Simulation summary

When Gd3CdAlS7 (P63) is calculated with HSE06, the calculated bandgap energy is 3.31 eV. When Y3In5O12 (Ia-3d) is calculated with G0W0 with spin-orbit coupling, the calculated bandgap energy is 3.89 eV. We ran HSE06 on ordered Mg0.5Hg0.25Cd0.25Te (I-42m) and found that its calculated bandgap energy is 1.85 eV. We ran r2SCAN+rVV10 on CaH2P2O7 (C2/c) and found that its calculated bandgap energy is 6.48 eV. We ran DD-r2SCANH with spin-orbit coupling on CsLiZnTe2 (I-4m2) and found that its calculated bandgap energy is 2.78 eV. When LaGaOS2 (Pbcm) is calculated with HSE06, the calculated bandgap energy is 3.04 eV. When LaGaOS2 (Pbcm) is measured, the band gap is 3.0 eV (diffuse reflectance). We ran DD-RSH-CAM on MgSi2O5 (Pbam) and found that its calculated bandgap energy is 8.98 eV. We ran HSE06 on MgIn2Se2S2 (R-3m) and found that its calculated bandgap energy is 2.13 eV.